DFT results

CrNi$_4$ in I4/m
functional: PBEsol
DOS within ~0.4 eV of E$_F$: 1.344 states/eV per atom
highest phonon frequency at q = 0 for the cell used in the calculation: 294.5 1/cm

RhAu$_3$ in Pm$\bar{3}$m
functional: PBEsol+DMFT
largest persistent d-electron local moment in the paramagnet: 0.236 μ_B
max. d-shell μ$_{inst}$: 1.199 μ_B
effective mass enhancement: 1.275

CoNi$_5$ in P$\bar{6}$2m
functional: EAM (force field)
modulus of rigidity (Hill average): 72.40 GPa
isotropic Young's modulus in the Voigt–Reuss–Hill (VRH) scheme: 189.1 GPa
elastic tensor component C$_{11}$: 296.2 GPa
elastic tensor component C$_{12}$: 141.8 GPa
elastic tensor component C$_{13}$: 84.18 GPa
elastic tensor component C$_{33}$: 263.7 GPa

AlGaSTe$_2$ in Cc
functional: optB88-vdW
conduction-band effective mass: 0.37 m_0

Pb$_5$Se$_7$ in C2/m
functional: LDA
remark: doubtful: it includes the strain energy of another functional's geometry
ΔE$_f$: -0.3 eV per atom

AlSb in P4$_2$/mnm, -1.5% uniaxial deformation along [110], cell otherwise fixed
functional: LC-ωPBE
calculated direct band gap: 5.297 eV
strain energy per atom: 3.165 meV/atom
tension-positive uniaxial stress: -1.331 GPa
observed: unstrained AlSb (phase not stated): smallest direct gap 2.3 eV (0 K, at zone centre)

SrMgCdAs$_2$O$_8$ in R3
functional: HSE06
calculated band gap E$_g$: 4.5 eV

MgZn$_3$Se$_3$Te in Amm2, biaxial ε$_∥$ = -1.5%, (001) plane
functional: r²SCAN
strain energy per atom: 2.473 meV/atom
avg. in-plane stress (+ = tension): -1.070 GPa

delafossite AgInO$_2$ in R$\bar{3}$m, +2% uniaxial deformation along [11$\bar{2}$0], cell otherwise fixed
functional: r2SCANh
calculated direct band gap: 2.318 eV
observed: unstrained AgInO2 (3-layer polytype, R-3m): smallest direct gap 3.0 eV (powder, diffuse reflectance)

rutile-type RuO$_2$, biaxial ε$_∥$ = +3%, (110) plane
functional: GFN1-xTB (tight binding)
lowest zone-center optical phonon frequency (negative if imaginary): 111.5 1/cm

Sn$_2$PbSiO$_8$ in Cmmm
functional: PBEsol
remark: without LO-TO splitting
highest optical phonon frequency at Γ: 757 1/cm

Cu$_2$InAlSe$_4$ in I$\bar{4}$2m
functional: GW (G₀W₀@HSE06)
calculated direct band gap: 1.123 eV

Ti$_6$NiAs$_2$ in P$\bar{6}$2m
functional: HSE06
calculated band gap E$_g$: 0.0 eV

MgHfSiO5 in Cc
functional: MACE-MPA-0 (machine-learned potential)
volume: 13 Å³ per atom

IrRh in P$\bar{6}$m2
functional: HISS
volume: 14 Å³ per atom

K$_2$CaPbO$_4$ in P2/m
functional: PBEsol
direction-averaged hole mass m$_h$ (harmonic mean): 1.625 m_0
modulus of rigidity (Hill average): 43.61 GPa
isotropic Young's modulus in the Voigt–Reuss–Hill (VRH) scheme: 109.7 GPa
Poisson's ratio (Voigt–Reuss–Hill average): 0.257
polycrystalline longitudinal elastic wave velocity v$_l$: 5.069 km s⁻¹

InAl$_3$AsBi$_3$ in Amm2
functional: PBEsol
lowest zone-center optical phonon frequency (negative if imaginary): 30.70 1/cm

CaC$_2$-III in C2/m
functional: PBEsol
unit-cell parameter a: 7.061 Å
b: 3.774 Å
length of lattice vector c: 7.348 Å
calculated density: 2.272 g/cm³
average nearest-neighbor distance: 1.686 Å
lattice parameter β (conventional cell): 106.9 deg
observed: a = 7.226, b = 3.853, c = 7.376 Å (X-ray powder diffraction refinement, on the paper's own axes), density 2.17 g/cm³ (III, X-ray density)

fluorite CdF$_2$ in Fm$\bar{3}$m, uniaxial [111] strain of -2.25%
functional: PBEsol+D3
calculated band gap E$_g$: 3.0 eV
observed: unstrained CdF2 (cubic fluorite, Fm-3m): band gap 8.0 eV

GaPOS3 in P1
functional: MS2
calculated direct band gap: 3.607 eV

Co$_2$Ge$_2$STe$_3$ in R3m
functional: PBEsol+DMFT
largest persistent d-electron local moment in the paramagnet: 0.409 μ_B
max. d-shell μ$_{inst}$: 1.449 μ_B
effective mass enhancement: 1.408

BaSrCu$_2$Ga$_2$ in P$\bar{3}$m1
functional: r²SCAN
calculated density: 5.383 g/cm³
average nearest-neighbor distance: 2.799 Å
unit-cell parameter a: 4.314 Å
length of lattice vector c: 9.407 Å
average Cu-site bond length (3 nearest neighbors): 2.491 Å

PdB$_4$ in R$\bar{3}$m
functional: PBEsol
volume: 8 Å³ per atom

GaAl$_3$P$_2$As$_2$ in Amm2, pressure: 4 GPa
functional: revM06
calculated direct band gap: 3.397 eV

KIrS2 in R3m, +3% uniaxial strain along [0001]
functional: PBEsol
calculated band gap E$_g$: 1.1 eV

Ta$_3$V in Cmcm
functional: vdW-DF-C09
DOS within ~0.2 eV of E$_F$: 1.418 states/eV per atom

Hg$_7$S$_2$Se$_2$Te$_3$ in R3m
functional: PBEsol
modulus of rigidity (Hill average): 13.59 GPa
isotropic Young's modulus in the Voigt–Reuss–Hill (VRH) scheme: 37.22 GPa
elastic tensor component C$_{11}$: 70.14 GPa
elastic tensor component C$_{12}$: 37.55 GPa
elastic tensor component C$_{13}$: 33.86 GPa
elastic tensor component C$_{33}$: 78.35 GPa

TaHf$_4$VC$_3$ in P3m1
functional: HSE06
remark: doubtful: it includes the strain energy of another functional's geometry
ΔE$_f$: -0.6 eV per atom

Cu$_2$GaAlTe$_2$Se$_2$ in C2
functional: HSE06
conduction-band effective mass: 0.14 m_0

thortveitite-type In$_2$Si$_2$O$_7$, uniaxial [001] strain of +2%
functional: PET-MAD-S 1.6 (machine-learned potential)
lowest zone-center optical phonon frequency (negative if imaginary): 108.1 1/cm

Cd3Sn3Se5Te in P3m1
functional: optB88-vdW
remark: doubtful: it includes the strain energy of another functional's geometry
ΔE$_f$: -0.4 eV per atom

In$_2$NAs in R3m
functional: r2SCAN+SOC
DOS within ~0.2 eV of E$_F$: 0.152 states/eV per atom
mean magnitude of the group velocity on the Fermi surface: 3.480 10⁵ m/s